DFT results

r²SCAN gives Ti2N2S (P-3m1) a net moment of 0.0 μB/atom.
r²SCAN gives Ba6SrBr14 (R-3) an energy of formation of -2.5 eV/atom.
r²SCAN gives MnFe3Ge4 (Cm) a volume of 14 Å³/atom.
HSE06 predicts that BaSrLa4Re8O24 (Pm) has a largest atomic moment of 1.20 μB and a magnetisation of 0.00 T.
r²SCAN predicts that Nb5Si3 (P63/mcm) has a density of 7.02 g/cm³, an energy above competing phases of 107 meV/atom, a cohesive energy of 6.40 eV/atom and a states at Fermi level of 0.51 per eV per atom. As measured, it has a density of 7.05 g/cm³ (hexagonal, stabilized by carbon, nitrogen and boron).
PBEsol gives LiV2Co2Pd7 (P4/mmm) a bulk modulus of 181 GPa.
r²SCAN gives Mg3MnScN4 (P21/m) a largest atomic moment of 2.84 μB, a magnetisation of 0.00 T, a size of the spin polarisation at Fermi level of 0.00 % and a lead of parallel spins over the best other order of -411 meV per magnetic atom.
r²SCAN predicts that Y2CdS4 (I-4m2) has a volume of 23 Å³/atom.
r²SCAN+rVV10 predicts that LaRhCuZn (P2/m) has a density of 8.57 g/cm³, a cohesive energy of 4.37 eV/atom and a states at Fermi level of 0.57 per eV per atom.
r²SCAN+U+rVV10 predicts that CrRuF8 (P-1) has a bulk modulus of 27 GPa.
r²SCAN predicts that the Ni2Pd4CuAg (1 0 2) surface (P4/mmm) has a work function of 4.6 eV.
G0W0@r²SCAN predicts that ilmenite-type NiMnO3 (start: r²SCAN) has a band gap by G0W0 from r2SCAN of 2.41 eV, a least direct gap within one spin by G0W0 from r2SCAN of 2.47 eV, a splitting of the conduction edge between the spins by G0W0 from r2SCAN of 0.11 eV and a splitting of the valence edge between the spins by G0W0 from r2SCAN of 0.29 eV. As measured, NiMnO3 (rhombohedral, R-3) has a band gap of 2.2 eV (nanostructure, UV-visible absorption).